lonsdaleite silicon, uniaxially strained by +0.5% along [11-20] by MS2 => atomic volume 20.2 Å³/atom [lab value: unstrained Si (Fd-3m): volume = 20.02 Å³/atom (diffraction)]
cooperite (platinum(II) sulfide), P = 7.5 GPa by TPSS => atomic volume 17.9 Å³/atom [lab value: PtS (P42/mmc) at ambient pressure: volume = 18.36 Å³/atom (diffraction)]